formula & space group & case & theory & remark & result & experiment \\
\hline
Ga3B2SbN3As3 & P31m & at 4.5 GPa & PBEsol+D3(BJ) & - & electronic DOS in a window of about ±0.4 eV centered on the Fermi energy 0.208 states/eV per atom & - \\
La4ScGa3O12 & P-1 & - & LDA & doubtful: it includes the strain energy of another functional's geometry & formation energy from the elements -3.20 eV atom⁻¹ & - \\
rhombohedral gallium(II) sulfide & No. 166 & +1% isotropic strain within the (10$\bar{1}$0) plane & r²SCAN+D3(BJ) & - & hole effective mass (harmonic mean over directions) 0.484 m_e; strain energy 0.891 meV atom⁻¹; average in-plane stress (tensile positive) 0.802 GPa & - \\
hexagonal Ni$_3$FeSi$_2$ & No. 187 & - & MACE-MPA-0 (machine-learned potential) & - & atomic volume 11.0 Å³/atom & - \\
K2CaSnSe4 & P2/m & - & HSEsol & - & calculated energy gap 0.70 eV & - \\
monoclinic NiPd$_3$Mn$_2$ & No. 12 & - & PBEsol & - & magnetic moment 1.51 μB/atom & - \\
ZrS & P4/nmm & +1.5% biaxial strain in the (110) plane & PBEsol & - & atomic volume 17.8 Å³/atom & unstrained ZrS (P4/nmm): volume 19.88 Å³/atom (diffraction) \\
brookite titanium dioxide & No. 61 & shear strain of +6.75% between the [010] and [001] directions & SCAN & - & electron band mass 1.95 m_e & unstrained TiO2 (anatase, I41/amd): electron mass 1 m_e (smallest effective mass, slightly oxygen-deficient) \\
rhombohedral Co$_2$BO$_3$F & No. 167 & - & PBEsol & not the ground state & single-crystal elastic constant C44 4.49 GPa; highest spin magnetic moment among all atomic sites 2.466 μB; polycrystalline Poisson's ratio ν (Hill average) 0.428 & - \\
rhombohedral MoAl$_6$O$_{12}$ & No. 148 & - & HSE06 & - & calculated energy gap 3.91 eV & - \\
rhombohedral B$_5$PAs$_3$Sb & No. 160 & - & PBEsol & - & electron band mass 0.32 m_e & - \\
tetragonal AgFe$_8$ & No. 139 & -1.2% isotropic strain within the (001) plane & PBEsol+DMFT & - & calculated energy gap 0.00 eV & - \\